Computed values

Formula, Symmetry, Case, Method, Volume per atom [Å³ per atom], observed
Ti₅Co₂, C2/c, at a pressure of 15 GPa, r2SCAN, 13.8, -
Ga3AlAs3Sb, R3m, -2.4% biaxial strain in the (0001) plane, PBEsol, 23.3, -
MgBeSi₂As₄, I4̄, under biaxial strain of -2% in the (001) plane, PBEsol, 20.7, -
A15 Ti₃Ir, -, -, PBEsol, 15.2, volume 15.64 Å³/atom (diffraction)
Cu₄Ag, I4/m, -, SevenNet-l3i5 (machine-learned potential), 13.1, -
In6WO12, R-3, -, PET-OMAD-S (machine-learned potential), 12.4, volume 12.19 Å³/atom (diffraction)
Co₂Sn₃, P3̄m1, -, r2SCAN, 17.5, -
Pb4ZnSe2Te3, I4mm, -, PBEsol, 29.5, -